Task: estimate the r2SCAN result for LiHfNO (Pmmn).
Answer: crystal density 8.368 g/cm3, mean nearest-neighbour distance 2.131 Å, a-axis lattice constant 3.182 Å, b lattice parameter 4.286 Å, length of lattice vector c 6.271 Å and mean distance between the hafnium site and the 6 closest atoms 2.158 Å

Q: What does r2SCAN give for HgSb2F8 (C2/m)?
A: The crystal density is 5.529 g/cm3, the mean nearest-neighbour distance is 2.049 Å, the b lattice parameter is 7.185 Å, the length of lattice vector c is 5.244 Å, the interaxial angle β in the conventional cell is 108.4 deg and the Sb–neighbour distance averaged over the 8 closest atoms is 2.490 Å.

Q: What does r2SCAN give for YHfPtPd (F-43m)?
A: The crystal density is 12.07 g/cm3, the mean nearest-neighbour distance is 2.940 Å, the a-axis lattice constant is 6.791 Å and the mean distance between the hafnium site and the 8 closest atoms is 2.940 Å.

Q: What does r2SCAN give for ScNbO4 (C2/c)?
A: The crystal density is 5.094 g/cm3, the mean nearest-neighbour distance is 1.928 Å, the a-axis lattice constant is 6.864 Å, the b lattice parameter is 10.55 Å, the length of lattice vector c is 4.955 Å and the interaxial angle β in the conventional cell is 132.8 deg.

Q: What does r2SCAN give for BaSrAg4Ge2Si2 (Amm2)?
A: The crystal density is 6.591 g/cm3, the mean nearest-neighbour distance is 2.693 Å, the a-axis lattice constant is 6.373 Å, the b lattice parameter is 6.388 Å, the length of lattice vector c is 10.62 Å and the Sr–neighbour distance averaged over the 16 closest atoms is 3.441 Å.

Task: estimate the PBEsol result for AgCuSc2S4 (I-42m).
Answer: crystal density 3.745 g/cm3, mean nearest-neighbour distance 2.349 Å, a-axis lattice constant 5.711 Å, length of lattice vector c 10.59 Å and mean distance between the scandium site and the 4 closest atoms 2.439 Å

Task: estimate the HSE06 result for cubic antiperovskite Ca3SnO (+0.75% biaxial strain in the (110) plane).
Answer: crystal density 3.717 g/cm3, mean nearest-neighbour distance 2.619 Å, minimum first-shell coordination distance d_min of Sn 3.405 Å, longest Sn–X distance (X = first-shell neighbor) 3.439 Å and out-of-plane strain ε⊥ for the (110) orientation -0.264 %

Task: estimate the PBEsol result for SbPSe (Immm).
Answer: crystal density 5.715 g/cm3, mean nearest-neighbour distance 2.552 Å, a-axis lattice constant 3.818 Å, b lattice parameter 5.325 Å, length of lattice vector c 13.24 Å and mean distance between the antimony site and the 9 closest atoms 3.014 Å

Task: estimate the r2SCAN result for Zr2V3Ir (R-3m).
Answer: crystal density 8.844 g/cm3, mean nearest-neighbour distance 2.742 Å, a-axis lattice constant 5.183 Å, length of lattice vector c 12.77 Å and mean distance between the vanadium site and the 12 closest atoms 2.821 Å

Q: What does r2SCAN give for HfFe2Pd9 (P-3m1) (remark: not the ground state)?
A: The crystal density is 11.58 g/cm3, the mean nearest-neighbour distance is 2.734 Å, the a-axis lattice constant is 5.529 Å, the length of lattice vector c is 6.760 Å, the Fe–neighbour distance averaged over the 12 closest atoms is 2.757 Å and the Hf–neighbour distance averaged over the 12 closest atoms is 2.776 Å.

Task: estimate the PBEsol result for AlZrZn2 (Amm2).
Answer: crystal density 6.235 g/cm3, mean nearest-neighbour distance 2.637 Å, a-axis lattice constant 4.135 Å, b lattice parameter 2.967 Å, length of lattice vector c 10.81 Å and mean distance between the aluminum site and the 13 closest atoms 2.917 Å

Task: estimate the PBEsol result for WPt5 (P-62m).
Answer: crystal density 21.34 g/cm3, mean nearest-neighbour distance 2.745 Å, a-axis lattice constant 4.794 Å, length of lattice vector c 4.534 Å and mean distance between the platinum site and the 12 closest atoms 2.772 Å

Task: estimate the r2SCAN result for NbTi5C3N3 (P4mm).
Answer: crystal density 5.662 g/cm3, mean nearest-neighbour distance 2.127 Å, a-axis lattice constant 3.049 Å, length of lattice vector c 12.94 Å and mean distance between the niobium site and the 6 closest atoms 2.174 Å

Q: What does r2SCAN give for In6AlN7 (R3m)?
A: The crystal density is 6.500 g/cm3, the mean nearest-neighbour distance is 2.099 Å, the a-axis lattice constant is 3.469 Å, the length of lattice vector c is 59.85 Å and the mean distance between the nitrogen site and the 4 closest atoms is 2.130 Å.

In experiments on SrS2 (I4/mcm), a = 6.095, c = 7.616 Å (cell quoted from ICSD entry 642).
Q: What does r2SCAN give for SrS2 (I4/mcm)?
A: The crystal density is 3.492 g/cm3, the mean nearest-neighbour distance is 2.437 Å, the a-axis lattice constant is 6.128 Å, the length of lattice vector c is 7.686 Å and the mean distance between the strontium site and the 8 closest atoms is 3.103 Å.

Q: What does r2SCAN give for Nb2Pb (I4/mmm)?
A: The crystal density is 10.94 g/cm3, the mean nearest-neighbour distance is 2.920 Å, the a-axis lattice constant is 3.586 Å, the length of lattice vector c is 9.278 Å and the mean distance between the niobium site and the 14 closest atoms is 3.158 Å.

Task: estimate the r2SCAN result for CuAgGa2Se2Te2 (P1).
Answer: crystal density 5.773 g/cm3, mean nearest-neighbour distance 2.501 Å, a-axis lattice constant 5.974 Å, b lattice parameter 5.983 Å, length of lattice vector c 7.134 Å and mean distance between the gallium site and the 4 closest atoms 2.542 Å

Q: What does r2SCAN give for KRb2Sc3Te6 (Cm)?
A: The crystal density is 4.531 g/cm3, the mean nearest-neighbour distance is 3.112 Å, the a-axis lattice constant is 7.464 Å, the b lattice parameter is 12.93 Å, the length of lattice vector c is 8.795 Å and the interaxial angle β in the conventional cell is 106.4 deg.

Q: What does HSE06 give for AgAcPH (P4/nmm)?
A: The crystal density is 8.047 g/cm3, the mean nearest-neighbour distance is 2.644 Å, the a-axis lattice constant is 4.199 Å, the length of lattice vector c is 8.587 Å and the mean distance between the silver site and the 4 closest atoms is 2.709 Å.

Q: What does r2SCAN give for In3Ga3Al2As8 (R3m)?
A: The crystal density is 5.034 g/cm3, the mean nearest-neighbour distance is 2.492 Å, the a-axis lattice constant is 4.124 Å, the length of lattice vector c is 81.09 Å and the mean distance between the arsenic site and the 4 closest atoms is 2.530 Å.

Task: estimate the r2SCAN result for PbGe6Si (P3m1).
Answer: crystal density 5.692 g/cm3, mean nearest-neighbour distance 2.484 Å, a-axis lattice constant 4.083 Å, length of lattice vector c 13.56 Å and mean distance between the lead site and the 4 closest atoms 2.638 Å

Task: estimate the PBEsol result for Fe2Al (I4/mmm).
Answer: crystal density 6.615 g/cm3, mean nearest-neighbour distance 2.423 Å and Fe–neighbour distance averaged over the 8 closest atoms 2.448 Å

Q: What does PBEsol give for In2SbAsS6 (Pmn21)?
A: The crystal density is 4.439 g/cm3, the mean nearest-neighbour distance is 2.473 Å, the a-axis lattice constant is 3.779 Å, the b lattice parameter is 8.981 Å, the length of lattice vector c is 13.64 Å and the mean distance between the arsenic site and the 6 closest atoms is 2.753 Å.

Task: estimate the r2SCAN result for In2ScAsS3 (Cm) (remark: doubtful: two programs disagree under PBEsol).
Answer: crystal density 3.684 g/cm3 and a-axis lattice constant 14.07 Å